Calculated properties

crystal; symmetry; case; observed; method; remark; result
Ba2STe; R-3m; -; -; DFT-PBEsol; -; theoretical energy gap 1.43 eV
MgHfTiO5; Amm2; uniaxial strain ∥ [001]: -2.4%; -; DFT-PBEsol; -; "a 10.21 angstrom; unit-cell edge length b 3.892 angstrom; cell parameter along the c axis 9.740 angstrom; density 5.672 g/cm³; mean nearest-neighbour distance 1.943 angstrom; minimum first-shell distance around Hf 1.954 angstrom"
L10 NiFe; -; -; Fe0.5Ni0.5 (alloy, Fm-3m): saturation moment per atom = 1.69 μB (experimental value quoted from Swartzendruber et al.); DFT-PBEsol; -; magnetic moment 1.59 μ_B/atom
zinc blende SnC; F-43m; -; -; DFT (LDA); -; "density 6.943 g/cm³; mean nearest-neighbour distance 2.165 angstrom; a 5.001 angstrom; mean distance between the tin site and the 4 closest atoms 2.165 angstrom"
K2NaGaAs2; Ibam; -2% equibiaxial strain in (001); -; DFT-PBEsol; doubtful; static dielectric constant κ 13.4
Ba2ZrTiO6; P4/mmm; +2% biaxial strain in the (100) plane; unstrained Ba2ZrTiO6 (alloy, Pm-3m): band gap = 3.3 eV (diffuse reflectance); LAK; -; theoretical energy gap 2.69 eV
D022 TiAl3; -; +1.5% equibiaxial strain in (001); -; EAM (force field); doubtful: it relaxed to a cell whose proportions differ from the given one's by over 8%; cell volume per atom 16.9 Å^3/atom
In2Al2N3P; Pmm2; +1.5% equibiaxial strain in (001); -; DFT (r2SCAN); -; "a 3.476 angstrom; unit-cell edge length b 3.587 angstrom; cell parameter along the c axis 9.645 angstrom; density 4.923 g/cm³; mean nearest-neighbour distance 2.058 angstrom; minimum first-shell distance around N 1.942 angstrom"